According to DFT (r2SCAN), Cu13Zn3 in P-6m2 has an enthalpy of formation of -0.06 eV atom⁻¹. According to r2SCAN+rVV10, BaCuTe3Y in P21/m has a conduction-band effective mass along b of 0.25 m_0, an electron effective mass in a direction tilted 2 degrees from the a axis of 0.39 m_0 and an electron effective mass at 2° from the normal to the ab plane of 7.3 m_0. In the lab, Ge3Ti5 (P63/mcm) shows a volume of 16.06 Å³/atom (diffraction). According to DFT (r2SCAN), Ge3Ti5 in P63/mcm has an average volume per atom of 16.0 Å³/atom. At the DFT (r2SCAN) level, MgSc2Si2 in P4/mbm shows a maximum ρλ over the transport axes of 38.8 ×10⁻¹⁶ Ω m².